Crystal & Symmetry & System & Theory & Remark & Result & expt. \\
\hline
BiSbSeTe₂ & R3m & isolated sheet, 2-layer-thick film & LDA (VWN) & - & computed Eg 0.4 eV & - \\
Mg₅PbTeSSe₄ & Cm & - & r²SCAN & - & orientationally averaged effective hole mass (harmonic average) 0.901 m_0 & - \\
NiPdGeSi & P2₁/m & - & SevenNet-0 (machine-learned potential) & - & lowest zone-centre optic mode frequency (negative when imaginary) 67.32 cm^-1 & - \\
antiferrodistortive TiSrO₃ & - & - & LDA & - & direction-averaged optical dielectric constant 6.387; n_avg (long-wavelength limit, mean over directions) 2.527 & TiSrO3 (Pm-3m): electronic permittivity 6.1 (refractive index squared), refractive index 2.4254 (at 560 nm, 293 K) \\
V₂CN(1 1 0) surface & P4/mmm & film thickness 8.3 Å & PBE & - & DOS within ~0.2 eV of EF 0.809 states/eV per atom & - \\
HfSiO₄(0 1 0) surface & Cmmm & film thickness 9.8 Å & PBE & doubtful: it includes the strain energy of another functional's geometry & specific surface energy 1.4 J/m2 & - \\
Al₃Cu(0 1 0) surface & R-3m & film thickness 7.0 Å & PBEsol & doubtful & DOS within ~0.2 eV of EF 0.358 states/eV per atom & - \\
AuCu3-type Pd₃Mg & - & point defect Ce_Mg, 11.1% Ce substitution & r²SCAN & - & DOS within ~0.4 eV of EF 0.756 states/eV per atom & - \\
In₂YN₃(0 1 0) surface & Immm & film thickness 7.2 Å & PW91 & doubtful: it includes the strain energy of another functional's geometry & specific surface energy 0.7 J/m2 & - \\
TaW3S8 & Cm & sheet, 2 layers & optB86b-vdW & - & DOS within ~0.2 eV of EF 0.315 states/eV per atom & - \\
BiSnSbTe₄ & R3m & - & r²SCAN & - & computed minimum direct band gap 0.419 eV & - \\
AlPO₄(1 0 0) surface & I-4 & film thickness 7.6 Å & PET-OMat-S (machine-learned potential) & - & specific surface energy 1.1 J/m2 & - \\
VNbTaCN₂ & Pm & - & PET-OMat-S (machine-learned potential) & - & average volume per atom 11 Å³/atom & - \\
TiSi2O6 & C222 & In substituting for Ti, 1 in 4 & PBEsol & - & total magnetic moment per cell 1 Bohr magnetons; largest on-site spin moment 0.147 Bohr magnetons & - \\
NbTaP₂ & Pc & - & MACE-MPA-0 (machine-learned potential) & - & B0 214 GPa & - \\
Sb₂TeSe & P3m1 & point defect V_Se⁰ (site 3 of 3), 36-atom host supercell, chemical potentials taken from the elemental phases & PBE+D3(BJ) & doubtful & formation enthalpy 2.1 eV & - \\